DFT results

orthorhombic ordered Sr0.5Ca0.5O in Pnma by rigid-ion Morse (force field) → bulk modulus 81 GPa
rhombohedral ordered SnSe0.5Te0.5 in R-3m by DFT (PBEsol) → bulk modulus 51 GPa
tetragonal BiTeTh in P4/nmm by DFT (PBEsol) → bulk modulus 74 GPa
trigonal Te in P3121 by DFT-LDA → bulk modulus 40 GPa; vs experimental value: bulk modulus = 23 GPa (298 K)
antifluorite Ir2P by r2SCAN meta-GGA → bulk modulus 303 GPa; vs experimental value: bulk modulus = 306 GPa (cubic anti-fluorite (CaF2-type), 300 K, synchrotron powder XRD in diamond anvil cell)
wurtzite TeZn in P63mc by PET-MAD-S 1.6 (machine-learned potential) → bulk modulus 47 GPa; vs experimental value: TeZn (zincblende, F-43m): bulk modulus = 52.8 GPa (low-temperature limit)
trigonal BHfW in P3m1, keeping the HfWC lattice by r2SCAN meta-GGA → bulk modulus 243 GPa
cubic B3GaP4 in P-43m by PBE+D3(BJ) → bulk modulus 139 GPa
rhombohedral ReSSe in R3m, keeping the WSSe lattice by PBE+D3(BJ) → bulk modulus 40 GPa
monoclinic C5W6 in C2/m by PET-OMat-S (machine-learned potential) → bulk modulus 349 GPa
cubic AlLi2Pd in F-43m, keeping the Li2AgAl lattice by DFT (PBEsol) → bulk modulus 49 GPa
tetragonal NNb in I41md by MACE-MPA-0 (machine-learned potential) → bulk modulus 355 GPa; vs experimental value: NNb (hexagonal epsilon-NNb, P63/mmc): bulk modulus = 360 GPa (powder, synchrotron XRD in diamond-anvil cell)
tetragonal MgPbSSe in P4/mmm by PET-OMat-S (machine-learned potential) → bulk modulus 54 GPa
hexagonal C2SiTa in P63mc by MACE-MPA-0 (machine-learned potential) → bulk modulus 165 GPa
rhombohedral Co2Cu4Pt in R3m by EAM (force field) → bulk modulus 147 GPa
TaCo2Sn in Fm-3m by r2SCAN meta-GGA (remark: doubtful: the cell is unstable against strain in DFT) → bulk modulus 202 GPa
tetragonal NbRh in P4/mmm by MACE-MPA-0 (machine-learned potential) → bulk modulus 213 GPa
Nb2WMo in P2/m by PET-OMat-S (machine-learned potential) → bulk modulus 222 GPa
L12 GaNi3 by SevenNet-l3i5 (machine-learned potential) → bulk modulus 188 GPa
orthorhombic CaHf2O6Sr in Cmmm by MACE-MPA-0+D3(BJ) (machine-learned potential) → bulk modulus 164 GPa
cubic CsI3Pb in Pm-3m by r2SCAN+D3(BJ) → bulk modulus 18 GPa; vs experimental value: CsI3Pb (Pnma): bulk modulus = 14 GPa (powder, synchrotron XRD in a diamond anvil cell)
InBNAs in R3m by PET-OMat-S (machine-learned potential) → bulk modulus 110 GPa
rhombohedral ordered Sc0.75Ga0.25N in R-3m by PET-MAD-S 1.6 (machine-learned potential) → bulk modulus 215 GPa
La2PtCdGe2 in P-6m2 by PET-OMAD-S (machine-learned potential) → bulk modulus 74 GPa